rigid-ion Morse (force field) run on monoclinic zirconium oxide finished: cell volume per atom = 11.8 Å³/atom [measured: volume = 11.72 Å³/atom (diffraction)]
GGA-PBE run on Cu2Co2AsSb in P4mm, neutral Cu monovacancy (V_Cu) (next to 4 As, 4 Co and 1 Sb), periodic cell with 24 atoms finished: DOS within ~0.4 eV of EF = 0.681 states/eV per atom, spin polarisation of the electronic states near the Fermi level = 5.10 %, largest atomic spin magnetic moment = 0.155 μ_B
GGA-PBE run on Be2GaTi3 in P-3m1 (remark: doubtful: it includes the strain energy of another functional's geometry) finished: excess enthalpy over a mechanical mixture of Pm-3m BeTi and Pm-3m GaTi = 8.417 meV per atom
r²SCAN+D3(BJ) run on BiSbTe3 in R3m, two-dimensional crystal, 2L finished: cleavage energy Ecl = 0.33 J/m2